Simulation summary

We ran r2SCAN meta-GGA on BaIrSiO6 (space group P312) and found that its density of states within about 0.2 eV of the Fermi level is 0.187 states/eV per atom, its spin polarisation near the Fermi level is 64.64 % and its largest spin moment on one atom is 1.521 μB.
We ran DFT (PBEsol) on Pb3Be3S2Se4 (space group Cm) (+1.5% uniaxial strain along [010]) and found that its hole mass (harmonic mean over directions) is 0.564 m_e, its median energy of the optical transitions is 4.096 eV, its energy relative to the unstrained cell is 0.979 meV/atom and its uniaxial stress, positive in tension is 0.874 GPa.
When Ir6CoNi (space group C2/m) (ferromagnetic alignment) is calculated with DFT (PBEsol) (remark: doubtful), the net moment is 0.16 μB per atom.
When TiNb2Ru4Al (space group R3m) (R3m order with 25% unlike pairs) is calculated with r2SCAN meta-GGA, the density of states within about 0.4 eV of the Fermi level is 0.551 states/eV per atom and the energy relative to the R-3m order with 100% unlike pairs is 10.76 meV/atom.
We ran r2SCAN meta-GGA on Y8CoAg2 (space group C2/m) (+0.75% strain applied along the [001] axis) and found that its longest distance from Ag to its first shell of neighbours is 3.383 Å and its mean transverse strain is -0.249 %.
We ran MS0 on CsRbBr2Cl4 (space group R-3m) (remark: doubtful) and found that its hole mass (harmonic mean over directions) is 2.629 m_e.
We ran r2SCAN+D3(BJ) on C12H12S4 (space group P21/c) (at p = 1 GPa) and found that its longest distance from C to its first shell of neighbours is 1.492 Å and its change in volume is -5.756 %.
We ran HSE06 hybrid DFT on Ba3N2 (space group P-3m1) and found that its density of states within about 0.2 eV of the Fermi level is 0.492 states/eV per atom.
When Hf2ZrCo (space group Cmc21) (ε = -2.4% along [100], all other strain components zero) is calculated with HSE06 hybrid DFT, the calculated band gap is 0.00 eV.
We ran r2SCAN meta-GGA on Ni5Cu (space group P-6m2) (ε_biax = -0.75% in the (0001) plane) and found that its volume is 10.6 Å³ per atom.
When Ti4Ga3Al (space group Pmm2) (on the lattice of Zr4Ga3Al) is calculated with DFT (PBEsol), the elastic Debye temperature is 338.3 K.
We ran vdW-DF-C09 on Ni4In3Sn2Sb (space group P3m1) and found that its density of states within about 0.2 eV of the Fermi level is 0.386 states/eV per atom.
We ran HSE06 hybrid DFT on Nb2V2Cr6CoNi (space group P2/m) and found that its energy of formation is 0.65 eV per atom.
We ran RPA@r2SCAN on TaPt3 (space group Pm-3m) and found that its energy of formation is -0.57 eV per atom.
When ScIr2Ga4 (space group R-3m) is calculated with HSE06 hybrid DFT, the calculated band gap is 0.00 eV.
We ran MACE-MPA-0 (machine-learned potential) on Be2AlGaSi2P6 (space group P1) and found that its shear modulus (Hill average) is 47.71 GPa, its Young's modulus (Hill average) is 120.3 GPa, its Poisson's ratio (Hill average) is 0.260, its longitudinal speed of sound in a polycrystal is 7.347 km/s, its transverse speed of sound in a polycrystal is 4.182 km/s and its elastic Debye temperature is 527.1 K.
We ran DFT (PBEsol) on NbMoO5 (space group Pmma) and found that its lowest optical phonon at the zone centre (negative if imaginary) is -164.0 cm⁻¹.
We ran vdW-DF-cx on In2Pb (space group Fm-3m) and found that its energy of formation is 0.17 eV per atom.
When AsS (C2/c) at ambient pressure is measured, the volume is 25.38 Å³/atom (diffraction). When AsS (space group C2/c) (at 1.5 GPa) is calculated with DFT-LDA, the volume is 20.6 Å³ per atom.
When Co3Ru2 (space group P4/mmm) is calculated with DFT (PBEsol), the bulk modulus is 279 GPa.
When Pb3SnSeTe2S (space group C2) is calculated with PET-OMat-S (machine-learned potential) (remark: doubtful: the cells may differ in a second way, such as a distortion that only some of them made, so their differences needn't come from the stated change), the energy relative to the Pmm2 order with 46% unlike pairs is -3.398 meV/atom.
When Fe6CAs2 (space group P-31m) (at p = 10 GPa) is calculated with HSE06 hybrid DFT (remark: doubtful: it relaxed to a cell whose proportions differ from the given one's by over 8%), the calculated band gap is 0.00 eV.
When SnGe6S2Se5 (space group C2/m) is calculated with vdW-DF2, the density of states within about 0.4 eV of the Fermi level is 0.047 states/eV per atom.
We ran SCAN on Nb6GaBi (space group Pm-3) and found that its energy of formation is -0.13 eV per atom.
We ran B1WC on Cd2HgZnTe4 (space group Cm) and found that its calculated smallest direct gap is 1.053 eV.
In experiments on Nb2O5 (phase not stated) at ambient pressure, the band gap is 3.4 eV (approximate). We ran QSGW on Nb2O5 (space group P-1) (at p = 16 GPa) and found that its calculated band gap is 4.21 eV.
When Be8HfNb3 (space group Fmmm) is calculated with r2SCAN-L, the density of states within about 0.4 eV of the Fermi level is 0.404 states/eV per atom.
We ran HSE06 hybrid DFT on Cd2Hg3ZnS6 (space group Cm) and found that its calculated smallest direct gap is 1.261 eV.
When HfSn3S7Se (space group R3m) (ε_biax = -0.8% in the (0001) plane) is calculated with AM05, the calculated band gap is 0.59 eV.
When LiBiSi2O6 (space group R3) is calculated with SOGGA, the energy of formation is -2.20 eV per atom.
We ran PET-OMat-S (machine-learned potential) on Na3CrI6 (space group P-31c) and found that its elastic constant C44 is 4.93 GPa, its Poisson's ratio (Hill average) is 0.329, its longitudinal speed of sound in a polycrystal is 2.197 km/s, its transverse speed of sound in a polycrystal is 1.110 km/s and its elastic Debye temperature is 110.3 K.
When W4Pd (space group Fmmm) is calculated with EAM (force field), the bulk modulus is 269 GPa.